Simulation summary

Within GGA-PBEsol, calcite-type magnesium carbonate is found to have a cell volume per atom of 9.3 Å^3/atom. Experimentally, MgCO3 (R-3c) has a volume of 9.30 Å³/atom (diffraction).
orthorhombic intermetallic LaPt (space group Cmcm) was studied in B3LYP, where its formation energy from the elements equals -1.48 eV per atom. When LaPt (Cmcm) is measured, the formation enthalpy is -199 kJ/mol (298 K, high temperature calorimetry).
C15 V2Ta was studied in optB86b-vdW, where its a-axis lattice constant equals 7.080 Å. Experimentally, it has a = 7.16 Å (MgCu2 type, neutron diffraction).
YAG (Y3Al5O12) (space group Ia-3d) was studied in HSE06+D3, where its ε_s equals 10.5. Experimentally, it has a static permittivity of 10.6 (garnet, single crystal, 289 K, at 20.2 GHz).
Within OFR2, L12 PdAu3 (space group Pm-3m) is found to have a formation energy from the elements of -0.08 eV per atom. Experiment gives PdAu3 (alloy, Fm-3m) a formation enthalpy of -32 kJ/mol (298 K, direct reaction calorimetry).
lanthanum zirconate pyrochlore was studied in optB88-vdW, where its elastic modulus C33 equals 270 GPa, its elastic modulus C44 equals 89.0 GPa and its elastic modulus C66 equals 89.0 GPa.
Within vdW-DF-cx, orthorhombic cesium dysprosium cadmium selenide CsDyCdSe3 (space group Cmcm) (remark: 4f levels left out) is found to have a calculated bandgap energy of 2.08 eV. As measured, CsDyCdSe3 (Cmcm) has a band gap of 2.57 eV (single crystal, (010) face).
Within r²SCAN+rVV10, hexagonal cerium cobalt boride CeCo3B2 (space group P6/mmm) is found to have a cell volume per atom of 10.9 Å^3/atom. In experiments on it, the volume is 11.23 Å³/atom (diffraction).
Hf2Au (space group I4/mmm) was studied in r²SCAN, where its a-axis lattice constant equals 3.224 Å and its c lattice constant equals 11.657 Å. Experiment gives Hf2Au (I4/mmm) a = 3.231, c = 11.606 Å (X-ray powder diffraction).
Within B3LYP, cubic lithium copper titanium sulfide LiCu3TiS4 (space group P-43m) is found to have an a-axis lattice constant of 5.612 Å. Experiment gives it a = 5.506 Å (single crystal, 293 K, single-crystal X-ray diffraction).
Within HSE06+D3, Ca3Cr2Si3O12 (space group Ia-3d) is found to have a shear modulus (isotropic average) of 99.8 GPa, an orientation-averaged Young's modulus of 250 GPa, a ν (polycrystalline) of 0.253, an elastic modulus C11 of 325 GPa, an elastic modulus C12 of 90.1 GPa and an elastic modulus C13 of 90.1 GPa. In the lab, it shows a shear modulus of 92 GPa (uvarovite, garnet, single crystal, 298 K), a C11 of 304 GPa (uvarovite, garnet, single crystal, 298 K) and a C12 of 91 GPa (uvarovite, garnet, single crystal, 298 K).
rock-salt ytterbium phosphide was studied in SCAN, where its cell volume per atom equals 21.7 Å^3/atom. Experiment gives YbP (Fm-3m) a volume of 21.39 Å³/atom (diffraction).
CdI2-type VCl2 (space group P-3m1) was studied in rVV10 (remark: in its own antiferromagnetic order), where its net magnetization equals 0.00 μB/atom.
monoclinic Mn2Al3Si3O14H3 (space group P2_1/m) was studied in B3LYP, where its bulk modulus B_0 equals 130 GPa.
Within optB86b-vdW, orthorhombic potassium thioantimonate is found to have a calculated smallest direct gap of 2.09 eV.
Mn7SiO12 (space group I41/acd) was studied in B3LYP, where its calculated smallest direct gap equals 2.10 eV.